DFT results

Compound & observed & Theory & Remark & Net magnetic moment [μB/atom] \\
\hline
hexagonal Tb(OH)$_3$ & net moment = 1.29 μB/atom (along c, by magnetisation measurements, on a single crystal) & r2SCAN & 4f moments left out & 0.00 \\